Computed values

crystal	space group	case	functional	remark	result	expt.
Fe₃Al (triiron aluminide)	P6₃/mmc	(10-10) surface plane, 8.8 Å thick film	r²SCAN	-	work function 4.51 eV	-
TaAs (tantalum arsenide)	I4₁md	Si_{As} defect, 1 of 18 replaced	r²SCAN	-	lattice constant a 3.441 Å; lattice constant c 11.70 Å; mean distance from the doped site to its 6 nearest neighbours 2.593 Å; change in volume per atom -0.259 %	-
Sr2Ni3	Immm	-	BLYP	-	lowest optical phonon at the zone centre (negative if imaginary) 98.45 cm⁻¹	-
β-magnesium molybdate	-	-	SCAN	doubtful: it includes the strain energy of another functional's geometry	formation energy -2.56 eV per atom	formation enthalpy = -1401.2 kJ/mol (298 K)
HfP₂O₆F₂	P-3m1	-	r2SCAN+D3(BJ)	-	formation energy -2.99 eV per atom	-
Pd3Ag4	Immm	(010) surface, 7.9 Å film	HSE	doubtful	work function 4.55 eV	-
ceria (CeO2)	Fm-3m	(110) surface, 9.5 Å film	mTASK	-	ionization potential 4.62 eV	CeO2 (Fm-3m): ionisation energy = 7.55 eV (film, (111) face, photoelectron spectroscopy)
Al₄NP₂As	Pmm2	-	r2SCAN-L	-	density of states within about 0.4 eV of the Fermi level 0.024 states/eV per atom	-
Ge₆SSeTe₄	Pm	Cu_{Ge} defect (next to 1 S and 5 Te), 1 of 24 replaced	DFT-LDA	-	calculated widest gap near the Fermi level 0.279 eV; calculated gap between filled and empty levels 0.000 eV	-
Ag₂V₃S₆Te (10-10)	P-62m	9.4 Å thick film	SG4	doubtful: it includes the strain energy of another functional's geometry	surface energy 1.10 J/m²	-
ilmenite LN	-	Se_{O} defect, 1 of 24 replaced	r2SCAN+rVV10	doubtful: the cell isn't fully relaxed	substitution energy 4.60 eV	-
BaMg₂Bi₂ (101)	I4/mmm	17.6 Å thick film	HSE	-	calculated smallest direct gap 1.075 eV	-
Sc2CoSiGe	C2/m	-	HSE12s	-	calculated band gap 0.00 eV	-
BaMg₂AgGe	I4mm	V_{Ge}[0] defect, pure-element reservoirs, 25-atom supercell	vdW-DF-cx	doubtful: it includes the strain energy of another functional's geometry	formation energy 2.04 eV	-
K2Mg2AsSb	P4mm	-	r²SCAN	-	volume 29.3 Å³ per atom	-
Pt₃NiO₈	R-3m	2D form, 2-layer	r2SCAN+rVV10	doubtful	hole mass (harmonic mean over directions) 3.041 m_e	-
DyPd2In	Fm-3m	(110) surface, 4.7 Å film	GAM	doubtful	density of states within about 0.2 eV of the Fermi level 2.636 states/eV per atom	-
Zr₂TiPt₂Ni	P2₁/m	-	BEEF-vdW	-	density of states within about 0.4 eV of the Fermi level 0.811 states/eV per atom	-
CdHgZn₂Se₄	Pm	-	mTASK	doubtful	hole mass (harmonic mean over directions) 0.336 m_e	-
MgCuInTe3	Cm	(010) surface, 4.4 Å film	DFT-LDA	-	ionization potential 5.24 eV	-
Co₂₁Ga₂B₆	Fm-3m	Ir_{Co} defect (next to 2 B), 1 of 21 replaced	PBEsol+DMFT	-	largest lasting moment of a d shell in the paramagnet 0.510 μB; largest instantaneous moment of a d shell 1.562 μB	-
Ta₂MnFe₇Cd₂	Pm	-	GGA-PBEsol	-	density 11.16 g/cm³; mean distance to the nearest neighbour 2.516 Å; lattice constant a 4.772 Å; lattice constant b 4.768 Å; lattice constant c 6.750 Å; β of the conventional cell 90.03 °	-
beta-strontium orthosilicate	-	Na_{Sr} defect (8-fold site), 1 of 8 replaced	r²SCAN	-	lattice constant a 5.670 Å; lattice constant b 7.120 Å; lattice constant c 11.02 Å; mean distance from the doped site to its 8 nearest neighbours 2.626 Å; change in volume per atom -0.257 %	-
CsKNa2Te2	P-3m1	(10-10) surface, 13.9 Å film	HSE	-	calculated band gap 1.98 eV	-